DFT results

r2SCAN gives TiZrCGe (P-6m2) a formation energy per atom of -0.89 eV/atom.
RPA@r2SCAN predicts that ordered BSi1.5Ge0.5P (C2) has a formation energy per atom of -0.17 eV/atom.
LDA gives LaAuTe2 (C2/m) a formation energy per atom of -0.85 eV/atom.
r2SCAN predicts that ordered In0.625Al0.375As0.5Sb0.5 (R3m) has a formation energy per atom of -0.32 eV/atom.
PET-OMat-S (machine-learned potential) predicts that Ag2CuSe4Sn (I-4) has a formation energy per atom of -0.23 eV/atom.
When FePt3 (Pm-3m) is measured, the formation enthalpy is -82.6 kJ/mol (give or take 0.024). r2SCAN gives FePt3 (I4/mmm) a formation energy per atom of -0.25 eV/atom.
BEEF-vdW gives CGaSc2Zr (P4/mmm) a formation energy per atom of -0.66 eV/atom.
Experiment gives PtSi (Pnma) a formation enthalpy of -120 kJ/mol (298.15 K). PBEsol predicts that MnP-type PtSi has a formation energy per atom of -0.73 eV/atom.